Calculated properties

Bi2RuFeO6 (space group R3), +0.5% biaxial strain in the (0001) plane
functional: DFT (PBEsol)
calculated energy band gap: 0.0 eV

half-Heusler MnNiSb
functional: DFT (PBEsol)
calculated energy band gap: 0.0 eV
lab value: band gap = 0 eV (C1_b half-Heusler, metallic, no gap)

ordered Hf₀.₇₅Zr₀.₂₅O₂ (space group P4̄m2, No. 115), -1.6% biaxial strain in the (100) plane
functional: DFT (PBEsol)
calculated energy band gap: 4.2 eV

ScCl (space group R3̄m, No. 166)
functional: r2SCAN+rVV10
calculated energy band gap: 0.0 eV

B2 AlPd, -1% biaxial strain in the (110) plane
functional: DFT (PBE)
calculated energy band gap: 0.0 eV

ordered Cd₀.₅Zn₀.₅S (space group P4̄m2, No. 115)
functional: DFT (PBEsol)
calculated energy band gap: 1.3 eV

AgCoSi₂ (space group Pmn2₁, No. 31), on the lattice of CoAgGe2
functional: DFT (PBEsol)
calculated energy band gap: 0.0 eV

ordered Ga₀.₅Al₁.₅S₃ (space group R3, No. 146), +1.6% biaxial strain in the (0001) plane, other dimensions held
functional: HSE06+D3(BJ)
calculated energy band gap: 2.7 eV

ordered Nb₀.₅Ta₀.₅P (space group P6̄m2, No. 187), -1% uniaxial strain along [1-100]
functional: optB88-vdW
calculated energy band gap: 0.0 eV

Mg2HgZnO4 (space group P4/mmm), +1.5% biaxial strain in the (100) plane, other dimensions held
functional: DFT (PBEsol)
calculated energy band gap: 0.0 eV

WSeTe, sheet, -2.4% biaxial strain in its plane
functional: HSE06@PBE
calculated energy band gap: 1.8 eV

Co₂IrSi₆ (space group Immm, No. 71)
functional: DFT (PBEsol)
calculated energy band gap: 0.0 eV

CuPt-ordered GaP₀.₅As₀.₅
functional: GW (G₀W₀@PBE)
calculated energy band gap: 1.8 eV
lab value: GaP0.5As0.5 (alloy, F-43m): band gap = 2.0 eV (300 K)

Cu2S (space group Pn-3m)
functional: r2SCAN meta-GGA
calculated energy band gap: 1.7 eV
lab value: Cu2S (phase not stated): band gap = 1.2 eV

β-SnS
functional: GW (G₀W₀@PBE)
calculated energy band gap: 0.7 eV
lab value: SnS (orthorhombic, Pnma): band gap = 1.08 eV

zinc-blende GaN (space group F-43m)
functional: PBE0@PBE
calculated energy band gap: 3.4 eV
lab value: band gap = 3.3 eV (zincblende, 0 K, direct)

ordered GeS₀.₅Te₀.₅ (space group R3̄m, No. 166)
functional: DFT-LDA
calculated energy band gap: 0.0 eV

ordered MoS₀.₅SeTe₀.₅ (space group P3m1, No. 156), +1.5% biaxial strain in the (0001) plane
functional: GW (G₀W₀@PBE)
remark: doubtful
calculated energy band gap: 1.5 eV

ScP₂S₄I (space group P4/mmm, No. 123)
functional: DFT (PBEsol)
calculated energy band gap: 0.0 eV

TiO₂ (space group P4₂/nmc, No. 137), on the lattice of ZrO2
functional: GW (G₀W₀@LDA)
calculated energy band gap: 2.8 eV
lab value: TiO2 (TiO2(B)): band gap = 3.0 eV (n-type)

B1 NaBr, at 2 GPa
functional: DFT-LDA
calculated energy band gap: 3.9 eV
lab value: NaBr (Fm-3m) at ambient pressure: band gap = 7.1 eV

InCuF2Cl2 (space group P4mm)
functional: HSEsol
calculated energy band gap: 0.0 eV

defect chalcopyrite Al₂CdTe₄ (space group I4̄, No. 82), +1.5% biaxial strain in the (001) plane
functional: HSE06 hybrid DFT
calculated energy band gap: 2.5 eV

SbTaBr8 (space group P2/m)
functional: DFT-LDA
calculated energy band gap: 0.3 eV

ZnMgNI (space group R3m, No. 160), at 16 GPa
functional: PBE+D3
calculated energy band gap: 0.2 eV

Ge₂SiC (space group R3m, No. 160), at 12 GPa
functional: HSEsol
calculated energy band gap: 0.0 eV

ordered Mg₀.₅Cd₀.₅Se₀.₂₅Te₀.₇₅ (space group Fmm2, No. 42)
functional: HSE06@PBE
calculated energy band gap: 2.2 eV

MoSeTe (space group P-6m2)
functional: HSE06@PBE
calculated energy band gap: 1.1 eV

VZrSi₂ (space group Pmc2₁, No. 26)
functional: DFT (PBEsol)
calculated energy band gap: 0.0 eV

ordered K₀.₅Li₀.₅NbO₃ (space group R32, No. 155)
functional: HSE06@PBE
calculated energy band gap: 3.8 eV

ZrSnSe₄ (space group P3̄m1, No. 164)
functional: HSE06@PBE
calculated energy band gap: 1.1 eV

Zn₅MgO₆ (space group P3m1, No. 156), +3% biaxial strain in the (10-10) plane, other dimensions held
functional: DFT (PBE)
calculated energy band gap: 1.1 eV